First-principles data

AgCuO2 [P21/c]; r²SCAN; volume: 11.6 Å³/atom; vs experiment: volume = 11.88 Å³/atom (diffraction)
GaPt$_4$Co$_3$ [P4/mmm]; r²SCAN; volume: 13.7 Å³/atom